orthorhombic O6 Pb1 Sn1 Zr2 (space group #25) was studied in PBE, where its volume per atom equals 14.9 Å³ per atom.
Within PBEsol, β-Ge3N4 ((0001)-plane biaxial strain: +1.2%) is found to have a volume per atom of 12.8 Å³ per atom.
orthorhombic Ge6 Pb1 Si1 (space group #38) (ε_[010] = -1.6%, uniaxial) was studied in PBEsol+D3, where its volume per atom equals 24.1 Å³ per atom.
OsAl2 (space group I4/mmm) (-1.6% biaxial strain in the (001) plane) was studied in PBE, where its volume per atom equals 13.8 Å³ per atom.
WC-type NbN ((10-10)-plane biaxial strain: -2.4%) was studied in PET-OMat-S (machine-learned potential), where its volume per atom equals 10.7 Å³ per atom. In experiments on unstrained NbN (P-6m2), the volume is 10.44 Å³/atom (diffraction).
zinc-blende GaBi (space group F-43m) was studied in r²SCAN, where its volume per atom equals 31.9 Å³ per atom.
NiAl7 (space group P-6m2) (+1.5% biaxial strain in the (0001) plane) was studied in PBEsol, where its volume per atom equals 15.5 Å³ per atom.
orthorhombic Be1 Cd2 Hg1 Te4 (space group #25) was studied in WC, where its volume per atom equals 30.7 Å³ per atom.
monoclinic Nb2 O4 Se1 (space group #12) (6 GPa) was studied in WC, where its volume per atom equals 20.3 Å³ per atom.
Within vdW-DF-cx, rhombohedral Ga1 S1 (space group #166) is found to have a volume per atom of 21.5 Å³ per atom. Experimentally, Ga1 S1 (P63/mmc) has a volume of 21.57 Å³/atom (diffraction).
Within RPBE, trigonal N6 Nb2 V3 Zr1 (space group #156) (ε_[0001] = +2%, uniaxial) is found to have a volume per atom of 10.3 Å³ per atom.
Within PET-OMat-S (machine-learned potential), orthorhombic Co2 Ni1 Si2 Ti1 (space group #26) is found to have a volume per atom of 11.9 Å³ per atom.